compound & symmetry & theory & E_form [eV per atom] & lab value \\
\hline
Th3Co2Ga4Ge3 & Cmmm & r²SCAN & -0.57 & - \\
BiCuO₂ & P2₁/m & GGA-PBE & -0.88 & - \\
K₂Eu(CO₃)₂ & R3̄m & r²SCAN & -2.12 & - \\
Pa₂ZnAs₄ & I4̄2d & r²SCAN & -0.72 & - \\
RbPaF₆ & Cmme & r2SCAN+rVV10 & -3.79 & - \\
KSi₂O₃N & Ama2 & GGA-PBE & -2.18 & - \\
Sn₅Sb₂Te₈ & P3̄m1 & r2SCAN+rVV10 & -0.23 & - \\
YTa₃Os₂ & P4/mmm & r²SCAN & -0.27 & - \\
CdPoO3 & R-3 & r2SCAN+rVV10 & -1.14 & - \\
K₂CN₂ & C2/m & PBE0 & -0.47 & - \\
CaRhO3 & Cmcm & r²SCAN & -1.92 & - \\
Li₂MoO₄ & P6₃ & GGA-PBE & -2.17 & Li2MoO4 (R-3): formation enthalpy -1520 kJ/mol (298.15 K, National Bureau of Standards evaluation of thermochemical measurements) \\